DFT results

At the PBEsol level, CoO$_{2}$H (Pnnm, #58) shows a V/N of 6.7 Å3/atom. Measurements on CoO2H (P63/mmc) find a volume of 7.77 Å³/atom (diffraction). According to r2SCAN+U, CaFe$_{2}$O$_{4}$ (Pna2$_{1}$, #33) has a calculated band-gap energy of 3.25 eV. When CaFe2O4 (Pnma) is measured, the band gap is 1.92 eV (powder, diffuse reflectance). At the r2SCAN+rVV10 level, CsKSnI (I$\bar{4}$2m, #121) shows a density of 3.25 g cm⁻³ and a cohesive energy of 2.66 eV/atom. According to r2SCAN, Rb$_{3}$NaPd$_{2}$H$_{4}$ (P2$_{1}$/m, #11) has a magnetic moment per atom of 0.00 μB/atom. At the HSE06 level, RbTlBi$_{2}$O$_{4}$ (C2, #5) shows a V/N of 23.3 Å3/atom. At the HSE06 level, RbAuTe (P2$_{1}$3, #198) shows a calculated E$_{g}$ (direct) of 1.47 eV. At the HSE06 level, Rb$_{2}$ScGaF$_{6}$ (Fm$\bar{3}$m, #225) shows a calculated E$_{g}$ (direct) of 5.49 eV. At the r2SCAN+rVV10 level, the (211) face of D03 Ni$_{3}$Sb (without spin polarization) shows a work function Φ of 4.79 eV. According to HSE06+D3, KTiF$_{4}$ (P4/mmm, #123) has an enthalpy of formation of -3.39 eV/atom. According to HSE06, LuAsO$_{3}$ (Pnma, #62) has a calculated band-gap energy of 3.93 eV. At the r2SCANh level, KAgC$_{2}$O$_{5}$ (P$\bar{1}$, #2) shows a calculated E$_{g}$ (direct) of 4.00 eV, a density of 3.57 g cm⁻³ and an energy relative to competing phases of 48 meV per atom. According to a learned potential, on a structure that the potential relaxed and DFT didn't, LiCuGa2 (F-43m) has a MLIP-relaxed volume (no DFT relaxation) of 14.21 Å3/atom, a MLIP formation energy (MLIP-relaxed structure, no DFT relaxation) of -0.143 eV/atom and a MLP-predicted formation energy with respect to competing phases for a structure relaxed by the MLP only, without DFT of 117 meV per atom. At the r2SCAN level, RbSr$_{4}$Sb$_{2}$I$_{3}$ (R$\bar{3}$m, #166) shows a magnetic moment per atom of 0.00 μB/atom. At the PBE level, Mg2Ag5Ga3 (R-3m) shows a V/N of 18.4 Å3/atom. At the r2SCAN+U level, PdCrCl$_{6}$ (R3, #146) shows a density of 3.20 g cm⁻³. At the r2SCAN+rVV10 level, stephanite (Ag$_{5}$SbS$_{4}$) shows an enthalpy of formation of -0.17 eV/atom. At the r2SCAN level, EuH$_{2}$B$_{2}$O$_{5}$ (Cm, #8) shows a calculated E$_{g}$ (direct) of 0.52 eV. At the HSE06, on the structure from r2SCAN+rVV10 level, Cu$_{3}$NbS$_{4}$ (Fmm2, #42) shows an ion-clamped dielectric constant from the HSE06 hybrid functional of 6.74. At the r2SCAN+U level, GdCrO$_{3}$ (Imma, #74) shows a V/N of 11.2 Å3/atom. Measurements on GdCrO3 (Pnma) find a volume of 11.13 Å³/atom (diffraction). According to r2SCAN, NbO$_{2}$ (I4$_{1}$/amd, #141) has a V/N of 11.8 Å3/atom. When NbO2 (I41/a) is measured, the volume is 11.68 Å³/atom (diffraction). At the r2SCAN level, Cr3Si11O16Se9 (P-3m1) shows a density of 3.32 g cm⁻³, an energy relative to competing phases of 24 meV per atom and a cohesive energy of 5.43 eV/atom. At the r2SCAN+rVV10 level, KScSi$_{2}$O$_{5}$(OH)$_{2}$ (P2$_{1}$, #4) shows a magnetic moment per atom of 0.00 μB/atom. At the r2SCAN level, Cs4SrSn3Se9 (R3) shows a magnetic moment per atom of 0.00 μB/atom. According to r2SCAN+rVV10, Sr$_{2}$SbI (P6$_{3}$/mmc, #194) has a V/N of 39.6 Å3/atom.